First-principles data

Cr1 K1 O6 Zr2 (P2/m) / r²SCAN+U (remark: the magnetic order is undecided) / largest atomic moment 2.46 μB / magnetisation 0.22 T / lead of parallel spins over the best other order 0.0 meV per magnetic atom
Cl6 Na2 Re1 (P3̄1m) / r²SCAN+rVV10 / largest atomic moment 1.84 μB / magnetisation 0.00 T / lead of parallel spins over the best other order -8.7 meV per magnetic atom
SmLuS2F2 (P63mc) / GGA-PBE (remark: 4f levels left out) / theoretical band gap 2.65 eV
F3 Mo1 Rb1 (I4/mmm) / GGA-PBE / largest atomic moment 2.83 μB / magnetisation 0.48 T / size of the spin polarisation at Fermi level 76 % / lead of parallel spins over the best other order 21 meV per magnetic atom
SeOBr2 (C2/c) / r²SCAN+D4 / density 3.81 g/cm³ / energy above competing phases 14 meV/atom [expt.: SeOBr2 (monoclinic, P21): density 3.5 g/cm³]
Mn3(BO3)2 (R-3) / r²SCAN+U / density 4.13 g/cm³ / energy above competing phases 11 meV/atom [expt.: Mn3(BO3)2 (jimboite, Pnnm): density 4.09 g/cm³ (calculated from cell, X-ray)]
Sr3TcN3 (P63/m) / GGA-PBEsol / volume 19.5 Å³ per atom
Ba2InS3Cl (Amm2) / r²SCAN+rVV10 / theoretical least direct gap 2.55 eV
Br4 Ca1 Cs2 (P4/mmm) / DD-r²SCANH with spin-orbit coupling / excess of the least direct gap over the band gap by DD-r2SCANH 0.00 eV
Nb2 O4 Rb1 (Pmm2) / r2SCAN meta-GGA / net moment 0.00 μB per atom
Cd1 F6 Rh1 (R3̄) / r2SCAN meta-GGA / energy to give off F2 2.69 eV per molecule / mass that the first step gives off as F2 5.8 %
Ir1 Pd1 Th1 (I4/mmm) / r2SCAN meta-GGA / volume 20.2 Å³ per atom
Ca2LaRuO6 (Cmc21) / r2SCAN meta-GGA / theoretical least direct gap 0.50 eV
lutetium(III) chloride (P6₃/mmc) / HSE06 hybrid DFT / theoretical band gap 5.88 eV
As1 Sb1 U1 (I4/mmm) / r²SCAN+rVV10 / net moment 0.00 μB per atom
LiInGeO4 (Pnma) / r2SCAN meta-GGA / density 5.25 g/cm³ / energy above competing phases -10 meV/atom / cohesive energy 4.72 eV/atom
Eu1 H4 Rh2 (I4₁/a) / r2SCAN meta-GGA / largest atomic moment 6.63 μB / magnetisation 1.14 T / size of the spin polarisation at Fermi level 23 % / lead of parallel spins over the best other order 13 meV per magnetic atom
Cl8 Fe2 Ni1 (C2/m) / r²SCAN+U / largest atomic moment 4.03 μB / magnetisation 0.00 T / lead of parallel spins over the best other order -9 meV per magnetic atom
Li3 Lu1 O3 (P2₁/c) / HSEsol / theoretical least direct gap 6.50 eV / density 5.87 g/cm³ / energy above competing phases 17 meV/atom
Ca1 P3 Rb1 Rh4 Si1 (I4/mmm) / r2SCAN meta-GGA / theoretical band gap 0.00 eV
Hg2 Pt3 Zn1 (P4/mmm), treated as non-magnetic / r2SCAN meta-GGA / density 17.71 g/cm³ / cohesive energy 3.46 eV/atom / states at Fermi level 0.26 per eV per atom
cubic NO2 (Im-3) / r²SCAN+rVV10 / density 2.09 g/cm³ / energy above competing phases -64 meV/atom / cohesive energy 3.73 eV/atom [expt.: density 1.979 g/cm³ (solid, 78 K)]
HfW2Te4S2 (Pm) / r2SCAN meta-GGA / net moment 0.00 μB per atom
La2 O3 Te1 (Cmm2) / r²SCAN+rVV10 / density 6.54 g/cm³ / energy above competing phases 115 meV/atom / cohesive energy 6.28 eV/atom
lithium vanadium disulfide (P3̄m1) / r2SCAN meta-GGA / density 3.21 g/cm³ / energy above competing phases -24 meV/atom / cohesive energy 4.41 eV/atom / states at Fermi level 0.11 per eV per atom
lead tetrafluoride (I4₁/a) / GGA-PBE / volume 18.9 Å³ per atom [expt.: PbF4 (I4/mmm): volume 14.48 Å³/atom (diffraction)]
KCu2I3 (Cmcm) / HSE06 hybrid DFT / theoretical least direct gap 3.65 eV
BaMnFe4O8 (P-31m) / r²SCAN+U / magnetisation with spins free to turn 0.00 T / lead of the lowest order, collinear or not, over parallel spins 317 meV per magnetic atom
Cs1 Mg1 Nd1 Te3 (Cmcm) / GGA-PBE / density 4.64 g/cm³ / energy above competing phases -14 meV/atom
K2 Mn1 Se4 (I4̄2d) / r2SCAN meta-GGA / energy of formation -0.92 eV per atom
Mg1 O6 Si2 V1 (C2/c) / r²SCAN+U / energy of formation -2.94 eV per atom
Li2SrCaH6 (P4/mmm) / a fit to the RPA's screening (on r²SCAN's bands) / inverse range of the screening 1.25 Å⁻¹